DFT results

ZnSiN2 (zinc silicon nitride) [R3m, rhombohedral], external pressure of 3 GPa
functional: PBEsol
computed minimum direct band gap: 0.756 eV

LiTaPtZn [F-43m]
functional: HSE12s
computed minimum direct band gap: 1.757 eV

ZnSnSeO6 [P312, trigonal]
functional: HSE06
computed minimum direct band gap: 3.032 eV

CsRb3Cl8 [Cm]
functional: LDA
computed minimum direct band gap: 2.348 eV

2H-tungsten diselenide [P63/mmc, hexagonal], +1.5% strain applied along the [11-20] axis
functional: HSEsol
computed minimum direct band gap: 1.836 eV
observed: unstrained WSe2 (2H, P63/mmc): smallest direct gap 1.71 eV (77 K, A exciton transition energy, exciton binding not added)

Ga6P3As2Sb [Pmm2]
functional: HSEsol
computed minimum direct band gap: 1.421 eV
hole effective mass (harmonic mean over directions): 0.193 mₑ

Ba6Se3TeS2 [C2/m, monoclinic], -3% (001) biaxial strain, out-of-plane dimension fixed
functional: v2-sregTM
computed minimum direct band gap: 1.778 eV

Al3NO3 [R-3m, rhombohedral]
functional: HISS
computed minimum direct band gap: 6.939 eV

ordered PbSbO2Br0.5Cl0.5 [Amm2, orthorhombic], -1.6% strain applied along the [001] axis
functional: HSE06
computed minimum direct band gap: 2.771 eV

Li2CsI3 [P-4m2, tetragonal], external pressure of 4 GPa
functional: DD-RSH-CAM+SOC
computed minimum direct band gap: 5.769 eV

ordered Cs0.5Rb0.5NaTiO3 [Amm2, orthorhombic], +1.2% strain applied along the [100] axis
functional: HSE06
computed minimum direct band gap: 5.297 eV

Sr2NCl (strontium nitride chloride) [R-3m, rhombohedral], at the lattice parameters of Ba2NCl
functional: HSE06
computed minimum direct band gap: 2.431 eV

BaGaAs [P3m1, trigonal], at the lattice parameters of BaGaSb
functional: HSE06
computed minimum direct band gap: 1.122 eV

ordered MoS0.5Se0.5Te [R3m, rhombohedral], (0001) biaxial strain, ε = -1.2%
functional: r2SCAN+rVV10+SOC
computed minimum direct band gap: 1.019 eV

MgTlO6I [P312, trigonal]
functional: r2SCAN+rVV10
computed minimum direct band gap: 1.303 eV

ordered Cd0.25Hg0.25Zn0.5S [Cm, monoclinic], external pressure of 4 GPa
functional: HSE06
computed minimum direct band gap: 2.147 eV

AlB2P2Sb [P3m1, trigonal]
functional: PBEsol+SOC
computed minimum direct band gap: 0.484 eV

BaSbO3 [R-3], -2.25% biaxial strain in the (11-20) plane
functional: GW (G0W0@r2SCAN)
computed minimum direct band gap: 2.912 eV
observed: unstrained BaSbO3 (breathing-distorted cubic perovskite, Fm-3m): smallest direct gap 2.54 eV (powder, 300 K, diffuse reflectance spectroscopy)

MgZn5S5Se [P3m1, trigonal], at the lattice parameters of CdZn5S5Se
functional: HSE06
computed minimum direct band gap: 2.725 eV

β-aluminium titanate [Cmcm, orthorhombic], (100) biaxial strain, ε = +0.75%
functional: vdW-DF-cx
computed minimum direct band gap: 3.377 eV

ordered K0.5Na0.5NbO3 [Pm, monoclinic], (001) biaxial strain, ε = -2.25%
functional: HSE06
computed minimum direct band gap: 4.217 eV

MoO2 (molybdenum dioxide) [R3m, rhombohedral]
functional: SOGGA11-X
computed minimum direct band gap: 3.955 eV

ScGa2N3 [Imm2, orthorhombic]
functional: HSE06
computed minimum direct band gap: 3.838 eV

Ga2Al2BAs5 [R3m], +1% biaxial strain in the (10-10) plane
functional: HSE06
computed minimum direct band gap: 0.764 eV
ΔE vs. the undeformed cell: 2.285 meV atom⁻¹
mean in-plane stress (negative in compression): 1.715 GPa

Sr2BiSbO6 [R-3]
functional: GW (G0W0@HSE06)
computed minimum direct band gap: 4.743 eV

InGaZnO4 [R3m]
functional: PBEsol+U
computed minimum direct band gap: 1.587 eV
observed: InGaZnO4 (R-3m): band gap 3.5 eV (single crystal)

NaInS2 [C2, monoclinic]
functional: HSE06
computed minimum direct band gap: 2.732 eV

Na2Li2CaP2 [R-3m, rhombohedral]
functional: HSE06
computed minimum direct band gap: 2.036 eV
shear modulus (VRH average): 30.58 GPa
Hill-averaged Young's modulus: 72.81 GPa
elastic stiffness constant C11: 93.75 GPa
elastic stiffness constant C12: 21.01 GPa
elastic stiffness constant C13: 19.67 GPa

MgGeN2 (magnesium germanium nitride) [R-3m, rhombohedral], (10-10) biaxial strain, ε = +3%
functional: r2SCAN0
computed minimum direct band gap: 4.981 eV
observed: MgGeN2 (Pna21): band gap 4.28 eV (film, optical transmittance)

B5N4As [I-4, tetragonal], at the lattice parameters of B5N4P
functional: PBEsol
computed minimum direct band gap: 3.271 eV

ZnTe (zinc telluride) [P6422, hexagonal], (11-20) biaxial strain, ε = -2.4%
functional: LDA
computed minimum direct band gap: 0.414 eV
observed: unstrained ZnTe (cubic, F-43m): band gap 2.26 eV (300 K)

Ge4O2SBr2 [C2/m, monoclinic]
functional: HISS
computed minimum direct band gap: 2.049 eV